First-principles data

At the SevenNet-0 (machine-learned potential) level, InAuCuPd (Pmmm) (under 1.5 GPa) shows a volume per atom of 16.4 Å^3/atom. According to PBEsol, V3Se4 (P-1) has a volume per atom of 17.0 Å^3/atom. In experiments on V3Se4 (C2/m), the volume is 18.24 Å³/atom (diffraction).